Computed values

Q: What does PBE+D3(BJ) give for VSnS₄ (P3m1) (+0.5% biaxial strain parallel to (0001))?
A: The largest single-site spin moment (m_max) is 1.117 μB, the E(ε) − E(0) is 0.400 meV atom⁻¹ and the direction-averaged in-plane stress σ_ip (positive for tension) is 0.715 GPa.

Task: estimate the HSEsol result for Sr2TiFeO6 (P4/mmm) (on the lattice of Sr2RuFeO6).
Answer: largest single-site spin moment (m_max) 3.464 μB

Q: What does DFT-LDA give for SrBiFeMnO₆ (R3) (-4.5% uniaxial strain parallel to [0001])?
A: The largest single-site spin moment (m_max) is 3.759 μB.

Q: What does DFT-LDA give for CuIn₂GeO₆ (P-6m2)?
A: The largest single-site spin moment (m_max) is 0.592 μB.

Task: estimate the DFT (PBE) result for rhodochrosite (manganese(II) carbonate) (R-3c).
Answer: largest single-site spin moment (m_max) 4.865 μB
In experiments on MnCO3 (R-3c), the ordered moment is 5 μB (calcite, for Mn).

Task: estimate the PBE+U result for Na₂CoV₃O₈ (R3c).
Answer: largest single-site spin moment (m_max) 2.690 μB

Task: estimate the LDA+U result for Rb₃CrBr₆ (I4/mmm).
Answer: largest single-site spin moment (m_max) 3.100 μB

Task: estimate the DFT (PBEsol) result for K₂ReCl₃Br₃ (R3m) (shear strain of +4.5% between the [0001] and [1-100] directions).
Answer: largest single-site spin moment (m_max) 2.324 μB

Task: estimate the HSE06 hybrid DFT result for Pb2TiRuO6 (Pmm2) (+1.6% biaxial strain in the (001) plane).
Answer: largest single-site spin moment (m_max) 1.080 μB

Q: What does PBE+U give for BaYMnO₄ (Pnma)?
A: The largest single-site spin moment (m_max) is 3.730 μB.

Q: What does DFT (PBE) give for Ba₄AlFeNb₂O₁₂ (Amm2) (uniaxial strain ∥ [010]: +4.5%, transverse dimensions constant)?
A: The largest single-site spin moment (m_max) is 3.902 μB, the E(ε) − E(0) is 19.18 meV atom⁻¹ and the uniaxial stress (+ tensile, − compressive) is 9.420 GPa.

Q: What does PBE+U give for Ba₃InFeO₆ (R-3c)?
A: The largest single-site spin moment (m_max) is 4.250 μB.

Q: What does DFT (PBEsol) give for manganese disulfide (MnS₂) (Pnnm) (+1.5% uniaxial strain parallel to [100])?
A: The largest single-site spin moment (m_max) is 1.058 μB, the E(ε) − E(0) is 2.280 meV atom⁻¹ and the uniaxial stress (+ tensile, − compressive) is 3.711 GPa.
As measured, unstrained MnS2 (Pa-3) has an ordered moment of 5 μB (for Mn, 4.2 K).

Task: estimate the PBE+U result for Na4Ni3ZnF12 (Im-3m).
Answer: largest single-site spin moment (m_max) 1.840 μB

Task: estimate the PBE+U result for KSi₃VO₉ (P-6c2).
Answer: largest single-site spin moment (m_max) 0.000 μB

Task: estimate the r²SCAN+rVV10 result for BiFeO₂S (P4mm).
Answer: largest single-site spin moment (m_max) 3.685 μB

Q: What does PBE+U give for xenotime-type gadolinium orthoarsenate?
A: The largest single-site spin moment (m_max) is 6.840 μB.

Q: What does PBE+U give for LaMn7O12 (C2/m)?
A: The largest single-site spin moment (m_max) is 4.050 μB.
When it is measured, the ordered moment is 3.86 μB (for Mn, the largest, on the A-site manganese, at 1.5 K, by neutron diffraction, on a powder).

Q: What does r2SCAN meta-GGA give for thiospinel manganese thiochromite (remark: not the ground state)?
A: The largest single-site spin moment (m_max) is 4.328 μB.
In the lab, it shows an ordered moment of 4.7 μB (for Mn, at 4.2 K, by neutron diffraction).

Q: What does r2SCAN meta-GGA give for cesium manganese iodide (CsMnI₃) (P6₃/mmc) (biaxially strained by +3% in the (0001) plane, cell otherwise fixed)?
A: The largest single-site spin moment (m_max) is 4.470 μB, the E(ε) − E(0) is 6.094 meV atom⁻¹ and the direction-averaged in-plane stress σ_ip (positive for tension) is 0.729 GPa.
Experimentally, unstrained CsMnI3 (P63/mmc) has an ordered moment of 3.7 μB (powder, for Mn, neutron diffraction).

Q: What does PBE0 give for CrAuO₂ (R-3m) (at a pressure of 10 GPa)?
A: The largest single-site spin moment (m_max) is 2.426 μB.

Task: estimate the PBE+U result for colquiriite-type LiCaNiF₆.
Answer: largest single-site spin moment (m_max) 2.340 μB

Task: estimate the DFT (PBE) result for NaMnH₃ (Pm-3m) (-1.5% biaxial strain parallel to (111)) (remark: not the ground state).
Answer: largest single-site spin moment (m_max) 3.655 μB

Q: What does DFT (PBEsol) give for eskolaite (chromium(III) oxide) (remark: doubtful)?
A: The largest single-site spin moment (m_max) is 2.413 μB.
As measured, it has an ordered moment of 2.76 μB (for Cr, extrapolated to 0 K).

Q: What does revTPSS give for Eu₂SrP₂O₈ (R-3m)?
A: The largest single-site spin moment (m_max) is 6.548 μB.

Task: estimate the DFT (PBEsol) result for NiHfO₃ (R-3).
Answer: largest single-site spin moment (m_max) 1.588 μB

Q: What does DFT (PBEsol) give for CdMnGeO₄ (Imma) (-1.2% biaxial strain parallel to (001))?
A: The largest single-site spin moment (m_max) is 3.845 μB, the E(ε) − E(0) is 1.987 meV atom⁻¹ and the direction-averaged in-plane stress σ_ip (positive for tension) is -2.025 GPa.

Task: estimate the LDA (VWN) result for vanadium(II) bromide (VBr₂) (P-3m1) (remark: not the ground state).
Answer: largest single-site spin moment (m_max) 2.575 μB

Task: estimate the PBE+U result for Ba₂MoCrO₆ (I4/mmm).
Answer: largest single-site spin moment (m_max) 2.860 μB

Task: estimate the PBE+U result for Cs₃Ni₂F₉ (P6₃/mmc).
Answer: largest single-site spin moment (m_max) 2.290 μB

Q: What does r2SCAN meta-GGA give for Li₃Fe₃PdO₈ (R-3m) (-0.8% biaxial strain parallel to (0001))?
A: The largest single-site spin moment (m_max) is 4.109 μB, the E(ε) − E(0) is 1.506 meV atom⁻¹ and the direction-averaged in-plane stress σ_ip (positive for tension) is -2.756 GPa.

Task: estimate the HSE06 hybrid DFT result for LiMnO2 (P-1) (-3% biaxial strain in the (001) plane).
Answer: largest single-site spin moment (m_max) 3.687 μB
Experiment gives unstrained LiMnO2 (Pmmn) an ordered moment of 3.69 μB (for Mn, 11 K, neutron powder diffraction).